According to PET-OMat-S (machine-learned potential), MnNbAs2 [P-3m1, No. 164] (remark: without LO-TO splitting) has a highest Γ-point phonon frequency of 251 cm⁻¹.

At the MACE-MPA-0 (machine-learned potential) level, MgCdHg4O6 [P3m1, No. 156] (remark: without LO-TO splitting) shows a highest Γ-point phonon frequency of 530 cm⁻¹.

At the PET-OMat-S (machine-learned potential) level, Li2MnN2 [P-3m1, No. 164] (+1.5% strain along the [1-100] axis, no transverse cell relaxation) (remark: without LO-TO splitting) shows a highest Γ-point phonon frequency of 655 cm⁻¹.

At the r²SCAN level, tantalum nitride [P6_3/mmc, No. 194] (remark: without LO-TO splitting) shows a highest Γ-point phonon frequency of 681 cm⁻¹.

According to GGA-PBE, Sn2PbP2 [P-4m2] (remark: without LO-TO splitting) has a highest Γ-point phonon frequency of 181 cm⁻¹.

At the GGA-PBEsol level, cubic Ag2O [Pn-3m] (remark: without LO-TO splitting) shows a highest Γ-point phonon frequency of 566 cm⁻¹. As measured, Ag2O (Pn-3m) has a highest zone-centre phonon of 540 cm⁻¹ (powder, 300 K, far-infrared absorption).

At the PET-MAD-S 1.6+D3(BJ) (machine-learned potential) level, SiMoN2F4 [Amm2, No. 38] (remark: without LO-TO splitting) shows a highest Γ-point phonon frequency of 1235 cm⁻¹.

At the GGA-PBEsol level, BaSrF4 [P4/mmm, No. 123] (remark: without LO-TO splitting) shows a highest Γ-point phonon frequency of 337 cm⁻¹.

According to PBE+D3(BJ), CdI2-type hafnium disulfide (+1.5% (0001) biaxial strain) (remark: without LO-TO splitting) has a highest Γ-point phonon frequency of 325 cm⁻¹. In the lab, unstrained HfS2 (1T, P-3m1) shows a highest zone-centre phonon of 340.2 cm⁻¹ (300 K, Raman scattering).

According to GGA-PBE, orthorhombic tridymite (SiO2) [C2221] (+1.2% uniaxial strain along [100]) (remark: without LO-TO splitting) has a highest Γ-point phonon frequency of 1221 cm⁻¹. In the lab, unstrained SiO2 (P42/mnm) shows a highest zone-centre phonon of 966.2 cm⁻¹ (Raman).

According to PET-MAD-S 1.6 (machine-learned potential), GaSb3Se2Te4 [Cm, No. 8] (remark: without LO-TO splitting) has a highest Γ-point phonon frequency of 216 cm⁻¹.

At the GGA-PBEsol level, wurtzite gallium arsenide [P6_3mc, No. 186] (remark: without LO-TO splitting) shows a highest Γ-point phonon frequency of 264 cm⁻¹. As measured, GaAs (P63mc) has a highest zone-centre phonon of 267 cm⁻¹ (nanostructure, Raman scattering at room temperature).

According to SevenNet-0 (machine-learned potential), TaZr3C2Ge2 [Cmm2, No. 35] (remark: without LO-TO splitting) has a highest Γ-point phonon frequency of 666 cm⁻¹.

According to BLYP, Sn2GeSiO8 [Pmmm, No. 47] (remark: without LO-TO splitting) has a highest Γ-point phonon frequency of 788 cm⁻¹.

According to EAM (force field), FeMo7 [Im-3m, No. 229] (remark: without LO-TO splitting) has a highest Γ-point phonon frequency of 300 cm⁻¹.

According to PET-OMat-S (machine-learned potential), ScLi2 [I4/mmm] (on the lattice of ScAg2) (remark: without LO-TO splitting) has a highest Γ-point phonon frequency of 388 cm⁻¹.